manganese (P63/mmc) | WC | electronic DOS in a window of about ±0.4 eV centered on the Fermi energy: 1.371 states/eV per atom
La2SnSe, (010) film, about 12 Å thick (on the ordered crystal's own axes) | GGA-PBEsol | electronic DOS in a window of about ±0.2 eV centered on the Fermi energy: 0.522 states/eV per atom
SrZn2Al5 (Immm), Tl substituting for Al (7-fold site), 1 in 20 | HSE06 hybrid DFT | electronic DOS in a window of about ±0.4 eV centered on the Fermi energy: 0.223 states/eV per atom
titanium trisulfide (P21/m), lanthanum dopant on a titanium site (La_{Ti}), 1 out of 8 | DFT-LDA | total magnetization of the cell: 0.957 μB | largest local spin magnetic moment μ_spin: 0.083 μB
Nb3Mo3CoAl (R3), iron dopant on a cobalt site (Fe_{Co}), 1 out of 4 | r2SCAN meta-GGA | electronic DOS in a window of about ±0.4 eV centered on the Fermi energy: 0.835 states/eV per atom | spin polarisation near the Fermi level: 13.03 % | total magnetization of the cell: 9.83 μB | largest local spin magnetic moment μ_spin: 2.666 μB
SrCaU2O8 (P2/m) | HISS+SOC (remark: doubtful) | m_e*: 4.54 m_0
CsAu3S2 (P-3m1), neutral oxygen at an interstitial site (O_{i}), supercell size: 36 atoms, reference: pure elements | DFT-LDA (remark: doubtful: it includes the strain energy of another functional's geometry) | ΔE_f: -0.66 eV
GeCu2O4 (C2/c), Zn substituting for Ge, 1 in 4 | r2SCAN meta-GGA | calculated width of the largest electronic gap close to E_F: 0.371 eV | calculated ε(lowest unoccupied) − ε(highest occupied): 0.000 eV
Sc3Ga (Pm-3m), Si substituting for Ga, 25% Si | GGA-PBEsol | electronic DOS in a window of about ±0.4 eV centered on the Fermi energy: 1.292 states/eV per atom
MnGe4Se5, (100) surface slab, thickness of about 9 Å, with substitution of the outermost Ge by Sn | GGA-PBEsol | largest local spin magnetic moment μ_spin: 4.083 μB
Cr2Ag2SbS6 (C2/m), V substituting for Cr, 1 in 6 | HSE06 hybrid DFT | calculated ε(lowest unoccupied) − ε(highest occupied): 0.491 eV | total magnetization of the cell: 14 μB | largest local spin magnetic moment μ_spin: 2.886 μB
AgZnGaTe3(010) (Cm), 6.5 Å thick | AM05 | calculated minimum direct energy gap: 1.303 eV
MgCo4Ga3 (R-3m), Ge substituting for Ga (8-fold site), 1 in 12 | HSE12 | electronic DOS in a window of about ±0.4 eV centered on the Fermi energy: 0.134 states/eV per atom
AgIn3Sn2S8 (R3m) | v2-sregTM (remark: doubtful: the average over energy may be far from the value at the Fermi level itself, and can even change the other way) | electronic DOS in a window of about ±0.4 eV centered on the Fermi energy: 0.090 states/eV per atom
alpha-zinc orthovanadate, indium dopant on a zinc site (In_{Zn}) (site 1 of 2), 1 out of 6 | PBE0 | calculated width of the largest electronic gap close to E_F: 2.933 eV | calculated ε(lowest unoccupied) − ε(highest occupied): 1.043 eV | total magnetization of the cell: 1 μB | largest local spin magnetic moment μ_spin: 0.440 μB; vs experiment: undoped Zn3V2O8 (Cmce): band gap = 2.96 eV (powder, UV-vis absorption edge with integrating sphere)
MgSc4RuGa2 (R-3m), neutral vacancy on the scandium sublattice (V_{Sc}) (14-fold site), supercell size: 32 atoms, reference: pure elements | GGA-PBEsol | ΔE_f: 2.69 eV